Computed values

| crystal | space group | case | method | volume [Å³ per atom] | measured |
|---|---|---|---|---|---|
| ZrTi$_2$C | #139 | - | DFT (r2SCAN) | 15.9 | - |
| SnGeS$_3$ | #11 | - | r²SCAN+rVV10 | 24.1 | SnGeS3 (P21/c): volume 24.47 Å³/atom (diffraction) |
| ordered In$_{0.375}$Al$_{0.625}$As | #81 | - | hybrid DFT (HSE06) | 24.8 | - |
| YFeScCrN$_4$ | #74 | - | DFT (r2SCAN) | 11.0 | - |
| Cu$_2$ZnO$_4$ | #227 | - | r²SCAN+U | 10.1 | - |
| Ru$_2$WO$_6$ | #150 | - | r²SCAN+U | 10.9 | - |
| MnAlSi | #63 | no spin | DFT (r2SCAN) | 12.4 | - |
| MgWAg$_2$ | #129 | - | DFT (r2SCAN) | 17.2 | - |
| PtMoO$_5$ | #2 | no spin | r²SCAN+rVV10 | 11.4 | - |
| BiMgF$_6$ | #225 | - | DFT (r2SCAN) | 17.3 | - |
| Cm$_6$NiTe$_2$ | #189 | - | DFT (r2SCAN) | 28.0 | - |
| Ir$_2$Si$_3$ | #29 | - | DFT (r2SCAN) | 14.4 | - |